Calculated properties

PBEsol predicts that ZrWTe8 in P422 (+3.6% biaxial strain in the (001) plane) has a volume of 30.3 Å3/atom.
r2SCAN gives rock-salt SnSb in Fm-3m (-1% uniaxial strain along [001]) a volume of 28.7 Å3/atom. As measured, unstrained SnSb (Fm-3m) has a volume of 28.79 Å³/atom (diffraction).
r2SCAN predicts that LaTaO4 in P2/c (+1% uniaxial strain along [001]) has a volume of 13.8 Å3/atom. Experiment gives unstrained LaTaO4 (Cmc21) a volume of 13.61 Å³/atom (diffraction).
MACE-MPA-0 (machine-learned potential) gives Zn3MnSeTe3 in Amm2 (pressurized to 4 GPa) a volume of 26.7 Å3/atom.
PBE gives Cr2Fe2V2Si5 in Ibam a volume of 12.0 Å3/atom.
PBE gives FeYSi in P4/nmm a volume of 17.7 Å3/atom.
LDA predicts that ZnSn2CaO4 in P4mm (pressurized to 2 GPa) has a volume of 13.9 Å3/atom.
PET-OMat-S (machine-learned potential) gives NiCoRu2 in P-6m2 a volume of 12.4 Å3/atom.